DFT results

hexagonal BaAgBi (P63/mmc)
functional: PBEsol
C44: 23.45 GPa
Poisson's ratio νH in the Hill approximation: 0.241
speed of sound (longitudinal, polycrystalline): 3.041 km/s
aggregate shear-wave velocity VS: 1.776 km/s
Debye characteristic temperature from elastic data: 184.9 K
experiment: Debye temperature 173 K (single crystal, calorimetric, low-temperature Cp/T fit with T^3 and T^5 terms)

orthorhombic BaAu (Pnma)
functional: PBEsol
average DOS within approximately ±0.2 eV of the Fermi level: 0.632 states/eV per atom

monoclinic V4SSe6Te (Cm), using the Mo4SSe6Te cell parameters
functional: rev-vdW-DF2
average DOS within approximately ±0.4 eV of the Fermi level: 0.534 states/eV per atom
spin polarisation near the Fermi level: -15.50 %
largest local spin magnetic moment μ_spin: 0.869 μ_B

monoclinic BaSrCu3O5 (Pm)
functional: r2SCAN
volume: 14.1 Å^3/atom